Computed values

C11H10AuCl4N (P-1) was studied in r2SCAN+rVV10, where its quadrupole coupling size (Au) equals 38.0 MHz and its highest NQR line (Au) equals 21.6 MHz.

Na2BiCl6 (C2/m) was studied in r2SCAN+rVV10, where its volume equals 26.6 Å³ per atom.

Within r2SCAN+SOC, BCo3GeY (P6/mmm) is found to have a magnetic anisotropy constant of -0.020 MJ/m³ and a magnetic anisotropy energy of -0.0032 meV per magnetic atom.

FeRh3Ti8 (P4/mmm) was studied in r2SCAN, where its universal anisotropy index equals 0.08.

GeYZn (P63/mmc) was studied in HSE06+SOC, where its undoped Seebeck coefficient (300 K) equals -8 μV/K.

Electron transport in molybdenum(IV) telluride (P-6m2) was studied in HSE06+SOC, where its highest power factor over relaxation time (300 K) equals 24 ×10¹⁰ W/(m K² s), its highest power factor over relaxation time (600 K) equals 54 ×10¹⁰ W/(m K² s) and its highest power factor over relaxation time (900 K) equals 74 ×10¹⁰ W/(m K² s).

Ba2RhO4 (I41/acd) was studied in r2SCAN, where its Curie temperature equals 88 K.

AuCaIn2Pt (P4/nmm) was studied in r2SCAN, where its field gradient Vzz (Pt) equals -5.81 ×10²¹ V/m² and its field gradient's asymmetry (Pt) equals 0.00.

The 121Sb Mössbauer spectrum of Na2Ti2Sb2O (I4/mmm) was studied in r2SCAN, where its isomer shift against InSb (Sb) equals 1.05 mm/s, its quadrupole coupling (Sb) equals 2.41 mm/s, its field gradient Vzz (Sb) equals -5.50 ×10²¹ V/m² and its field gradient's asymmetry (Sb) equals 0.54.

CaPtZn2 (Pnma) was studied in r2SCAN, where its field gradient Vzz (Pt) equals 25.7 ×10²¹ V/m² and its field gradient's asymmetry (Pt) equals 0.24.

Mn2ScO6 (P-31m) was studied in r2SCAN+U, where its shear modulus equals 58.2 GPa, its Young's modulus equals 158 GPa and its universal anisotropy index equals 0.13.

paraelectric SbSI (Pnma) was studied in r2SCAN, where its elastic constant C13 equals 5.9 GPa.

Within r2SCAN+SOC, Fe8GaMgTi2 (R3m) is found to have a magnetic anisotropy constant of -0.0024 MJ/m³ and a magnetic anisotropy energy of -0.0002 meV per magnetic atom.

Within r2SCAN, YIrZn (Cmcm) is found to have a field gradient Vzz (Ir) of 15.5 ×10²¹ V/m², a field gradient's asymmetry (Ir) of 0.85, a quadrupole coupling size (Ir) of 307 MHz and a highest NQR line (Ir) of 171 MHz.

Within HSE06+SOC, hole-type charge carriers in Br2HLa (P63/mmc) is found to have a Seebeck coefficient at 600 K (doping 1e+18 per cm³) of 708 μV/K, a Seebeck coefficient at 600 K (doping 1e+19 per cm³) of 510 μV/K, a Seebeck coefficient at 600 K (doping 1e+20 per cm³) of 314 μV/K and a Seebeck coefficient at 600 K (doping 1e+21 per cm³) of 140 μV/K.

CrF6Hg (P-1) was studied in r2SCAN+U, where its other spins edge below the valence band top equals 0.82 eV and its other spins edge above the conduction band bottom equals 1.37 eV.

Within HSE06+SOC, PbS3Zr (Pnma) is found to have a undoped Seebeck coefficient with scattering by density of states (900 K) of 169 μV/K.

bromargyrite (silver monobromide) (on the r2SCAN structure) was studied in G0W0@r2SCAN, where its theoretical band gap equals 2.61 eV. In the lab, AgBr (Fm-3m) shows a band gap of 2.71 eV (indirect).

Within r2SCAN, AlCdCuS3 (Cm) is found to have a rms displacement at 298 K (Cu, a) of 0.142 Å, a rms displacement at 298 K (Cu, b) of 0.122 Å, a rms displacement at 298 K (Cu, c) of 0.134 Å, a rms displacement at 298 K (Cd, a) of 0.119 Å, a rms displacement at 298 K (Cd, b) of 0.122 Å and a rms displacement at 298 K (Cd, c) of 0.117 Å.

Within r2SCAN, samarium(III) nitride (Fm-3m) is found to have a formation energy of -1.74 eV per atom. As measured, it has a formation enthalpy of -330 kJ/mol (rock salt).

Within DD-RSH-CAM, Cr_i in ZB indium monophosphide (remark: further charges may be stable) is found to have a transition level above valence band (+2/+1) of 0.35 eV and a transition level below conduction band (+2/+1) of 1.11 eV.

Within r2SCAN+rVV10, Cu3Au (111) on a Mo2N (001) (anti-anatase structure) substrate is found to have a contact angle of 21 degrees.

Hole-type charge carriers in lithium orthogermanate (Cmcm) was studied in HSE06+SOC, where its Seebeck coefficient at 300 K (doping 1e+18 per cm³) equals 651 μV/K, its Seebeck coefficient at 300 K (doping 1e+19 per cm³) equals 454 μV/K, its Seebeck coefficient at 300 K (doping 1e+20 per cm³) equals 270 μV/K and its Seebeck coefficient at 300 K (doping 1e+21 per cm³) equals 151 μV/K.

Within r2SCAN, CoSiV (Pnma) is found to have a volume of 11.9 Å³ per atom. In experiments on it, the volume is 12.23 Å³/atom (293 K, diffraction).